First-principles data

Within DFT (r2SCAN), NiCoSe₄ in Pca2₁ is found to have a density of 6.81 g/cm³, an energy above competing phases of 14 meV/atom, a cohesive energy of 3.57 eV/atom and a states at Fermi level of 0.21 per eV per atom.

hexagonal BaTcO₃ was studied in DFT (r2SCAN), where its shear modulus equals 74 GPa and its Young's modulus equals 189 GPa.

Os₃Te in P6₃/mmc was studied in DFT (r2SCAN), where its net moment equals 0.0 μB per atom.

Within r2SCAN+U, Ag₂Fe₂ZrO₅ in C2/m is found to have a largest atomic moment of 3.92 μB, a magnetisation of 0.00 T, a size of the spin polarisation at Fermi level of 0.00 % and a lead of parallel spins over the best other order of -92 meV per magnetic atom.

YNi₂Au₃ in C222₁ was studied in DFT (r2SCAN), where its energy of formation equals -0.5 eV per atom.

Within r2SCAN+rVV10, the (101) face of NaAlO₂ in P4₁2₁2 is found to have a surface energy of 1.5 J/m².

Within r2SCAN+rVV10, Sn₂SbO₆ in P4₂/mnm is found to have a volume of 12 Å³ per atom.

Within DFT (r2SCAN), MnNiCu₂Al₄ in R3̄m is found to have a volume of 15 Å³ per atom.

Within hybrid DFT (HSE06), Fe₃CrO₆ in Cm is found to have an energy of formation of -1.9 eV per atom.

CuGeO₃ in Pnma was studied in r2SCANh, where its computed least direct gap equals 3.28 eV and its density equals 5.79 g/cm³. As measured, CuGeO3 (dehydrated dioptase type, R-3) has a band gap of 3.47 eV (powder, 300 K, UV-VIS reflectance). As measured, CuGeO3 (Pmma) has a density of 5.1 g/cm³ (300 K).

Rh2Si3Bi in P21/m was studied in DFT (r2SCAN), where its volume equals 18 Å³ per atom.

BiSbCl₈ in P2 was studied in hybrid DFT (HSE06), where its computed band gap equals 2.3 eV.

Within hybrid DFT (HSE06), GeSi₂H in P1̄ is found to have a computed least direct gap of 1.91 eV.

Ag11Mg11Fe3AlO3F39 in P3 was studied in DFT (r2SCAN), where its net moment per magnetic atom with spins free to turn equals 1.67 μB.

The (0001) face of Cr₂S₃ in R3̄c was studied in DFT (r2SCAN), where its surface energy equals 0.3 J/m².

TiCrB4 in R-3m was studied in DFT (r2SCAN), where its shear modulus equals 249 GPa and its Young's modulus equals 561 GPa.

BeMnAlBO₆ in C2 was studied in hybrid DFT (HSE06), where its net moment equals 0.0 μB per atom.

Within G0W0 with the Bethe-Salpeter equation (from r2SCAN), SnNbO₃F in P2₁/c is found to have an energy of the lowest direct exciton by G0W0 and the Bethe-Salpeter equation of 3.35 eV and a computed binding energy of the exciton that the optical gap counts of 0.46 eV.

Within DFT (r2SCAN), BiNbO₄ in Cmc2₁ is found to have a density of 7.04 g/cm³, an energy above competing phases of 49 meV/atom and a cohesive energy of 5.60 eV/atom. Experiment gives BiNbO4 (phase not stated) a density of 7.297 g/cm³ (from XRD lattice parameters).

Within DFT (r2SCAN), the (102) face of ThCr2Si2-type LaNi₂As₂ (spin-unpolarized) is found to have a work function of 4.1 eV.

Within DFT (r2SCAN), Mg3RuO6 in R-3 is found to have a net moment of 0.2 μB per atom.

Ti₈C₄N₃ in C2/m was studied in DFT (r2SCAN), where its shear modulus equals 182 GPa and its Young's modulus equals 439 GPa.

MoAgAsS in P3m1 was studied in r2SCAN+rVV10, where its energy of formation equals -0.4 eV per atom.

Within DFT (r2SCAN), the (310) face of NaWO₃ in Pm3̄m is found to have a surface energy of 1.2 J/m².

Within r2SCAN+rVV10, Ba₅Bi₂O₂ in P4/mmm is found to have a density of 6.19 g/cm³, an energy above competing phases of 42 meV/atom and a cohesive energy of 4.37 eV/atom.

Within r2SCAN+U, CuMg₂NiO₄ in Imma is found to have a bulk modulus of 171 GPa.

Within DFT (r2SCAN), ZrNb3Fe8 in I-42d is found to have a largest atomic moment of 2.50 μB, a magnetisation of 1.16 T, a size of the spin polarisation at Fermi level of 26 % and a lead of parallel spins over the best other order of 52 meV per magnetic atom.

NiSi₂Sb in P3̄ was studied in r2SCAN+rVV10, where its energy of formation equals -0.2 eV per atom.

Li2Zn3P2H2 in P42/nmc was studied in DFT (r2SCAN), where its computed least direct gap equals 1.70 eV.

Ba₂VO₄ in P2₁/c was studied in r2SCAN+U, where its density equals 5.33 g/cm³ and its energy above competing phases equals -8 meV/atom.

BaRe₄O₁₂ in Im3̄m was studied in DFT (r2SCAN), where its shear modulus equals 138.8 GPa and its Young's modulus equals 351 GPa.

Within hybrid DFT (HSE06), Mn₃WO₆ in R3̄ is found to have a largest atomic moment of 4.15 μB, a magnetisation of 0.00 T and a lead of parallel spins over the best other order of -21 meV per magnetic atom. Experiment gives Mn3WO6 (Ni3TeO6-type, R3) an ordered moment of 4.4 μB (for Mn, 5 K, neutron powder diffraction).